Calculated properties

crystal  space group  case  theory  remark  result  experiment
ordered Cd₀.₅Zn₀.₅Te₀.₇₅Se₀.₂₅  R3m, rhombohedral  -  DFT (LDA)  -  crystallographic density Dx 5.942 g/cm3; average nearest-neighbor distance 2.603 angstrom; lattice constant a 4.323 angstrom; unit-cell parameter c 42.33 angstrom; mean Te–neighbor distance (4 nearest neighbors) 2.679 angstrom; mean Se–neighbor distance (4 nearest neighbors) 2.572 angstrom  -
MoCrAlC  P6₃mc, hexagonal  neutral chromium-site vacancy (V_Cr), 32-atom cell, from the pure elements  DFT-PBEsol  -  energy of formation 1.59 eV  -
silicon (Si)  -  (001) surface plane, 4.1 Å film, hydrogen-capped  AM05  -  calculated band-gap energy 2.12 eV  bulk Si (diamond, Fd-3m): band gap 1.11 eV (298 K)
ordered YCI₀.₅Br₀.₅  -  neutral bromine on the iodine site (Br_I) in a sheet, 24-atom cell  DFT-PBE  -  thickness t measured between outermost atomic centres 6.822 angstrom; mean outward displacement of first-shell atoms from the defect site -0.011 angstrom; greatest distance moved by any host atom 0.014 angstrom  -
Ga₃Sb₂P  Imm2, orthorhombic  (010) surface plane, 6.2 Å film  DFT-PBE  -  electron affinity (EA) 4.55 eV  -
WMoS2Se2  Pm  -  PET-OMAD-S+D3(BJ) (machine-learned potential)  -  average volume per atom 17.6 Å³/atom  -
TiNbC₂  P4/mmm, tetragonal  neutral titanium-site vacancy (V_Ti), 32-atom cell  DFT-PBEsol  -  D(E) averaged from about 0.4 eV below to about 0.4 eV above EF 0.283 states/eV per atom  -
LaSbTe  P4/nmm, tetragonal  -  DFT-PBE  doubtful  D(E) averaged from about 0.2 eV below to about 0.2 eV above EF 0.211 states/eV per atom  -
HfZrSn2Se8  -  sheet  PET-MAD-S 1.6+D3(BJ) (machine-learned potential)  -  alloy formation energy referenced to the corresponding ZrSnSe₄ and HfSnSe₄ sheets -0.723 meV per atom  -
TaW3Mo2  Amm2  -  DFT-PBEsol  -  average volume per atom 15.8 Å³/atom  -
HfSiO4  F-43m  (110) surface, 11.7 Å film  DFT-PBE  -  average nearest-neighbor distance 1.679 angstrom; film thickness (nucleus to nucleus) 11.04 angstrom; shortest interatomic distance d_min 1.550 angstrom  -
ordered ZnS₀.₅Se₀.₅  P3m1, trigonal  sulfur-site arsenic (As_S), under +1% of biaxial strain in the (0001) plane, 1 in 9  DFT-PBE  doubtful  total magnetic moment per cell 0.228 μB; highest spin moment of any atom 0.034 μB  -
GaAl₂P₃  P3m1, trigonal  (112̄0) surface plane, 7.8 Å film  PET-MAD-S 1.6+D3(BJ) (machine-learned potential)  -  surface energy per unit area 1.12 J m-2  -
C40 niobium disilicide  P6₄22, hexagonal  -  DFT-PBE  -  D(E) averaged from about 0.2 eV below to about 0.2 eV above EF 0.391 states/eV per atom  -
ordered Al₀.₂₅In₀.₇₅Se  P1, triclinic  2D sheet, 1 layer  DFT (LDA)  -  electron affinity (EA) 3.93 eV  -
indium antimonide (InSb)  -  (110) surface plane, 11.5 Å film  hybrid DFT (HSE06)  -  electron affinity (EA) 3.71 eV  electron affinity 4.59 eV (single crystal, (110) face, photoelectric threshold minus gap)
antiperovskite Ca₃PbO  Pm3̄m, cubic  oxygen-site nitrogen (N_O), 1 in 7  DFT (r2SCAN)  -  substitution energy E_sub 3.77 eV  -
ordered Mg₀.₅Zn₀.₅O  -  slab cut parallel to the (110) plane, about 8 Å thick ({100} on the underlying cubic axes), with Hg for the outermost Zn  DFT-PBEsol  -  E_vac − EF 3.51 eV  -
palladium (Pd)  -  substitutional indium (In_Pd), 1 in 27  DFT (r2SCAN)  -  lattice constant a 3.925 angstrom; average bond length at the dopant site (12 nearest neighbors) 2.782 angstrom; volume change per atom 1.022 %  -
ordered HfSnS₁.₅Se₂.₅  Pm, monoclinic  neutral sulfur-site vacancy (V_S) (site 3 of 3), 24-atom cell, from the pure elements  r2SCAN+D3(BJ)  doubtful  energy of formation 1.96 eV  -
AuAlTe2  P3m1  (11-20) surface, 4.4 Å film  DFT (LDA)  doubtful: it includes the strain energy of another functional's geometry  surface energy per unit area 0.16 J m-2  -
Si₅C  Imm2, orthorhombic  (100) surface plane, 3.5 Å film  DFT-PBEsol  -  electron affinity (EA) 4.37 eV  -
BiNbC₂  R3m, rhombohedral  2D sheet, 1 layer  HSE06@PBE  -  calculated direct gap Eg,dir 2.334 eV  -
alpha2-Ti₃Ga  -  neutral gallium-site vacancy (V_Ga), 24-atom cell, Ti-rich  DFT (LDA)  doubtful: it includes the strain energy of another functional's geometry  energy of formation 3.07 eV  -
anti-NiAs-type rhodium monoboride  -  (101̄0) surface plane, 11.6 Å film  DFT-PBEsol  -  surface energy per unit area 2.71 J m-2  -
ZrNbW₂N₄  Pmm2, orthorhombic  -  DFT-PBEsol  -  D(E) averaged from about 0.4 eV below to about 0.4 eV above EF 0.267 states/eV per atom  -
ordered Si₀.₅Ge₀.₅C  P4̄m2, tetragonal  -  DFT (LDA)  doubtful: it includes the strain energy of another functional's geometry  formation energy per atom 0.07 eV/atom  -
δ-GaSe  P63mc  sheet, 3 layers  DFT (LDA)  -  calculated direct gap Eg,dir 1.119 eV  GaSe (P63mc): band gap 3.5 eV (film, 1 layer, 77 K, scanning tunnelling spectroscopy)
Ti  -  (0001) film, about 9 Å thick  DFT (r2SCAN)  -  E_vac − EF 4.60 eV  -
IGZO (InGaZnO₄)  R3m, rhombohedral  -  DFT-PBEsol  -  lattice constant a 3.312 angstrom; unit-cell parameter c 25.74 angstrom  -
In4Ga2P3As3  Cm  -  DFT (LDA)  -  formation energy per atom -0.25 eV/atom  -
TaWMoS₆  Cm, monoclinic  -  optB88-vdW  -  D(E) averaged from about 0.4 eV below to about 0.4 eV above EF 0.280 states/eV per atom  -